DFT results

crystal, symmetry, system, functional, remark, result, expt.
triclinic potassium bicarbonate, "P-1, no. 2", -, HSEsol, -, "calculated direct gap E_g,dir 7.174 eV", -
orthorhombic AlOZr3, "Cmcm, no. 63", +1% biaxial strain in the (001) plane, HSE12, -, volume 17.2 Å3/atom, -
orthorhombic nickel monosilicide, "Pmmn, no. 59", -, N12-SX, -, calculated band-gap energy 0.00 eV, "NiSi (Pnma): band gap = 0 eV (a metal, no gap)"
FeCoPt6, I4/mmm, -, DFT (PBEsol), -, ΔH_f -0.12 eV per atom, -
cubic BHf2Mn6, "Fm-3m, no. 225", -, PET-OMat-S (machine-learned potential), without LO-TO splitting, highest optical phonon frequency at Γ 579 1/cm, -
monoclinic BMnPb, "P2_1/m, no. 11", spins parallel, DFT-LDA, -, volume 14.7 Å3/atom, -
orthorhombic palladium monogermanide, "Cmcm, no. 63", -, r2SCAN meta-GGA, doubtful, average v_F 6.651 10⁵ m/s, -
Mg5CoNi2O8, P4/mmm, -, r2SCAN meta-GGA, not the ground state, bulk modulus 182 GPa, -
tetragonal CaGe2IrV, "I-4m2, no. 119", -, DFT (PBEsol), -, ΔH_f -0.52 eV per atom, -
trigonal AlCo2Sn2, "P-3m1, no. 164", +2% biaxial strain in the (10-10) plane, HSE06 hybrid DFT, -, volume 15.9 Å3/atom, -
Cd3N2, R-3c, -, DFT (PBEsol), -, volume 15.2 Å3/atom, -
HfTaSnTe6, P3m1, -, MVS, -, "near-Fermi-level density of states (DOS, window half-width ≈ 0.2 eV) 0.315 states/eV per atom", -
monoclinic CuInPd4, "C2/m, no. 12", -, r2SCAN meta-GGA, -, "near-Fermi-level density of states (DOS, window half-width ≈ 0.2 eV) 0.392 states/eV per atom", -
hexagonal K2NbS4V, "P-6m2, no. 187", -, DFT (PBEsol), doubtful: the gap is so narrow that the bands may be inverted, m_e* 0.88 mₑ, -
Ag2InGaS4, P-3m1, -, HSE06 hybrid DFT, -, volume 22.3 Å3/atom, -
tetragonal Fe3MnNi12, "P4/mmm, no. 123", -, r2SCAN meta-GGA, -, bulk modulus 205 GPa, -
tetragonal Co2P2Zr, "I4/mmm, no. 139", -, DFT (PBEsol), -, volume 12.4 Å3/atom, -
triclinic C8H12S4, "P-1, no. 2", at 1.5 GPa, B1WC, -, "calculated direct gap E_g,dir 2.618 eV", -
monoclinic As2Ga5P3, "C2, no. 5", -, HSE06 hybrid DFT, -, cell parameter a 12.41 Å; lattice parameter b 5.550 Å; unit-cell parameter c 8.773 Å; density 4.596 g/cm3; mean nearest-neighbour distance 2.386 Å; conventional-cell β 135.0 °, -
monoclinic AlS4W, "C2/m, no. 12", -, HSE06 hybrid DFT, -, "calculated direct gap E_g,dir 1.120 eV", -
ScCu2Zn, P4/mmm, -, SCAN, -, "near-Fermi-level density of states (DOS, window half-width ≈ 0.2 eV) 0.451 states/eV per atom; average v_F 6.165 10⁵ m/s", -
trigonal GaLaN2, "P3_121, no. 152", -3.6% uniaxial strain along [0001], TASK, -, "calculated direct gap E_g,dir 4.011 eV", -
MgGe2O5, Cmcm, -, DFT (PBEsol), -, m_e* 0.30 mₑ, -
FeNiF6, R-3, -, MS-PBEl, -, "near-Fermi-level density of states (DOS, window half-width ≈ 0.2 eV) 0.178 states/eV per atom; spin polarisation near the Fermi level 100 %; largest atomic spin magnetic moment 3.958 Bohr magnetons", -
GeH3Br, Cmc21, -, r2SCAN+D3(BJ), doubtful, hole conductivity effective mass (directional harmonic mean) 1.255 mₑ, -
TiIr, P4/mmm, -1.6% uniaxial strain along [001], PBEsol+DMFT, -, largest persistent d-electron local moment in the paramagnet 0.144 Bohr magnetons; largest equal-time local magnetic moment of any d shell 1.572 Bohr magnetons; m*/m_band 1.126, -
rhombohedral magnesium manganite, "R3m, no. 160", -, SCAN+rVV10, not the ground state, net spin moment 1.14 Bohr magnetons per atom, "MgMn2O4 (phase not stated): saturation moment per atom = 0.029 μB (4.2 K, approximate)"
hexagonal NaNbS2, "P-6m2, no. 187", -, r2SCAN+D3(BJ), -, hole conductivity effective mass (directional harmonic mean) 0.644 mₑ, -
tetragonal Cd4Sb2Se, "I4/mmm, no. 139", -, PBEsol+D3(BJ), -, volume 27.3 Å3/atom, -
tetragonal BiNiPt6, "P4/mmm, no. 123", -, r2SCAN meta-GGA, "doubtful: the run may have ended in a false, metastable or unconverged electronic or spin state", net spin moment 0.27 Bohr magnetons per atom, -
trigonal BiBr6CdRb, "P312, no. 149", -, PET-OMAD-S (machine-learned potential), -, ΔH_f -1.14 eV per atom, -
Ga7AlSe5S3, P3m1, -, r2SCAN+D3(BJ), -, volume 23.4 Å3/atom, -